First-principles data

formula  symmetry  experiment  method  pressure coefficient of the highest zone-center phonon frequency [cm⁻¹ per GPa]  −∂ln ω/∂ln V of the highest-frequency phonon at Γ  pressure derivative of the highest Raman-active phonon frequency [cm⁻¹ per GPa]  γ_min for Γ-point modes with ω > 50 cm⁻¹  bulk modulus K under hydrostatic loading [GPa]  highest Γ-point phonon frequency without LO–TO splitting [cm^-1]
TiPt7BeSi  I4mm  -  DFT-r2SCAN  4.09  2.08  4.09  1.66  234  458
Ti3Mo2Ge3  P63/mcm  -  DFT-r2SCAN  3.37  1.71  3.18  0.18  168  333
uvarovite garnet Ca3Cr2Si3O12  -  -  r²SCAN+U  4.82  0.78  4.82  0.44  161  1002
iron monogermanide  Pnma  FeGe (cubic B20, P213): highest zone-centre phonon = 290 cm⁻¹ (single crystal, far-infrared reflectivity)  DFT-r2SCAN  4.19  1.82  4.19  0.49  129  298